We ran optB88-vdW on ordered Sb<sub>2</sub>Se<sub>1.5</sub>S<sub>1.5</sub> (Pmn2<sub>1</sub>, no. 31) (-2.4% isotropic strain within the (010) plane) and found that its theoretical minimum direct band gap is 0.893 eV. As measured, Sb2Se1.5S1.5 (alloy, Pnma) has a band gap of 1.33 eV (nanostructure, optical absorption).

We ran HSE06@PBE on ordered Na<sub>3.5</sub>Li<sub>0.5</sub>B<sub>2</sub>O<sub>5</sub> (P1, no. 1) (+2% isotropic strain within the (001) plane) and found that its theoretical minimum direct band gap is 5.349 eV.

When aluminum nitride (AlN) is calculated with AM05, the theoretical minimum direct band gap is 4.184 eV. As measured, it has a band gap of 6.2 eV (wurtzite, 298 K).

We ran DFT-LDA on CdZnSeTe (P3m1) (+1.6% uniaxial strain along [11-20], other dimensions held) and found that its theoretical minimum direct band gap is 0.449 eV.

When Zn<sub>2</sub>MgS<sub>2</sub>Se (P3m1, no. 156) (at 4 GPa) is calculated with LAK, the theoretical minimum direct band gap is 2.929 eV.

When hafnium zirconium sulfide (Hf<sub>2</sub>ZrS<sub>6</sub>) (P-3m1, no. 164) (-0.75% [1-100] uniaxial strain) is calculated with HSE06@PBE, the theoretical minimum direct band gap is 2.592 eV.

When NaBiF2Br2 (P4mm) (+2% biaxial strain in the (001) plane) is calculated with HSE06 hybrid DFT, the theoretical minimum direct band gap is 2.618 eV.

When Pb<sub>3</sub>GeSe<sub>4</sub> (P4/mmm, no. 123) is calculated with GGA-PBEsol (remark: doubtful: the gap is so narrow that the bands may be crossed or inverted), the theoretical minimum direct band gap is 0.121 eV.

We ran HSEsol on indium gallium zinc oxide (InGaZnO<sub>4</sub>) (R3m, no. 160) (+1% isotropic strain within the (0001) plane) and found that its theoretical minimum direct band gap is 2.868 eV. As measured, unstrained InGaZnO4 (R-3m) has a band gap of 3.5 eV (single crystal).

When ordered Mg<sub>0.25</sub>Hg<sub>0.25</sub>Zn<sub>0.5</sub>S (P3m1, no. 156) (+2.4% isotropic strain within the (0001) plane) is calculated with HSE06@PBE, the theoretical minimum direct band gap is 1.868 eV.

We ran HSE06 hybrid DFT on Ge7Si (P3m1) (+1% biaxial strain in the (0001) plane) and found that its theoretical minimum direct band gap is 0.456 eV.

We ran rev-vdW-DF2 on tungsten chromium oxide (WCrO<sub>6</sub>) (P2<sub>1</sub>/m, no. 11) (+3% isotropic strain within the (001) plane) and found that its theoretical minimum direct band gap is 1.495 eV.